PrC3O6H3 (R3m): theory against experiment

### Lattice constant c
| source | value | notes |
|---|---|---|
| lab | 4.081 Å | 296 K, diffraction |
| PBEsol | 4.046 Å | calculated |

### Volume
| source | value | notes |
|---|---|---|
| lab | 10.25 Å³/atom | 296 K, diffraction |
| r²SCAN | 10.36 Å³/atom | calculated |

### Lattice constant a
| source | value | notes |
|---|---|---|
| lab | 10.634 Å | 296 K, X-ray diffraction |
| PBEsol | 10.59 Å | calculated |